Calculated properties

crystal & symmetry & system & theory & theoretical energy gap [eV] & lab value \\
\hline
Cd$_2$SSe & P3m1, No. 156 & (11$\bar{2}$0) facet, 6.4 Å thick layer & HSE06@PBE & 2.63 & - \\
Bi$_2$Te$_3$ & R$\bar{3}$m, No. 166 & 2D sheet, thickness of 2 layers & r2SCAN & 0.77 & Bi2Te3 (rhombohedral tetradymite, R-3m): band gap 0.14 eV (film, 10 layers, 300 K, ARPES) \\